DFT results

## Sc4O4Se3 (Amm2)
DFT (r2SCAN) results
calculated band-gap energy: 0.9 eV

## bismuth tungstate (Bi2WO6) (Aea2)
GW (G₀W₀@r²SCAN) results
calculated band-gap energy: 3.7 eV

## C11H10F2O2 (P-1)
hybrid DFT (HSE06) results
calculated band-gap energy: 3.3 eV

## PdCrIrO6 (P-31c)
hybrid DFT (HSE06) results
calculated band-gap energy: 0.0 eV

## ScTiCo2Sb2 (Pmn21)
hybrid DFT (HSE06) results
calculated band-gap energy: 0.0 eV

## PtBa2Sb2 (C2/m)
hybrid DFT (HSE06) results
calculated band-gap energy: 0.0 eV

## Ca2Rh3Si (P63/mmc)
DFT (r2SCAN) results
calculated band-gap energy: 0.0 eV

## Th2N2Te (I4/mmm)
hybrid DFT (HSE06) results
calculated band-gap energy: 2.4 eV

## SnVLa (P4/nmm)
DFT (r2SCAN) results
calculated band-gap energy: 0.0 eV

## Zn2HgTe3 (Cc)
hybrid DFT (HSE06) results
calculated band-gap energy: 1.4 eV

## Fr2HgI2Cl2 (P21/m)
r²SCAN+rVV10 results
calculated band-gap energy: 2.9 eV

## RbCs2AsCl6 (Fm-3m)
hybrid DFT (HSE06) results
calculated band-gap energy: 4.3 eV

## Ba3ZrTa4O15 (P4/mbm)
hybrid DFT (HSE06) results
calculated band-gap energy: 3.8 eV

## C5H16Cl2O9P2Zn (P-1)
hybrid DFT (HSE06) results
calculated band-gap energy: 6.3 eV

## Cu2Na3KP2 (Pm)
hybrid DFT (HSE06) results
calculated band-gap energy: 1.3 eV

## Bi3Te4O10Cl5 (C2/m)
hybrid DFT (HSE06) results
calculated band-gap energy: 3.5 eV

## ordered SnSe0.25S0.75 (Pmn21)
hybrid DFT (HSE06) results
calculated band-gap energy: 0.8 eV
experimental value: SnSe0.25S0.75 (alloy, orthorhombic, Pnma): smallest direct gap = 1.2 eV (film, UV-Vis transmission)

## CoZnCs6O5 (Cm)
hybrid DFT (HSE06) results
calculated band-gap energy: 2.6 eV

## Co6Zn5Ge (P2/m)
DFT (r2SCAN) results
calculated band-gap energy: 0.0 eV

## Ca2LaAu2 (P4/mbm)
DFT (r2SCAN) results
calculated band-gap energy: 0.0 eV

## cesium tetraphenylborate (C24H20BCs) (I-42m)
hybrid DFT (HSE06) results
calculated band-gap energy: 4.8 eV

## IrY6Br10 (P-1)
hybrid DFT (HSE06) results
calculated band-gap energy: 0.5 eV

## AuHf4C2 (Cmcm)
DFT (r2SCAN) results
calculated band-gap energy: 0.0 eV

## Gd2H2BrCl3 (P3m1)
hybrid DFT (HSE06) results
calculated band-gap energy: 5.1 eV